Computed values

## CaFeNiGe2 [I-4m2]
r2SCAN results
bulk modulus K: 90 GPa

## ordered VW0.25Mo0.75 [Pmmm, no. 47]
r2SCAN results
bulk modulus K: 242 GPa

## oxide argyrodite Li6O5PBr
r2SCAN results
bulk modulus K: 64 GPa

## W2CuBiO8 [P-1, no. 2]
r2SCAN results
bulk modulus K: 91 GPa

## zinc-blende GaSb [F-43m]
r2SCAN+rVV10 results
bulk modulus K: 56 GPa
experiment: bulk modulus = 57 GPa

## LaIr6Si4 [P-6m2]
r2SCAN results
bulk modulus K: 251 GPa

## ThCr2Si2-type Co2RbSe2 [I4/mmm, no. 139]
r2SCAN results
bulk modulus K: 41 GPa

## Y3Se2 [R-3m, no. 166]
r2SCAN+rVV10 results
bulk modulus K: 69 GPa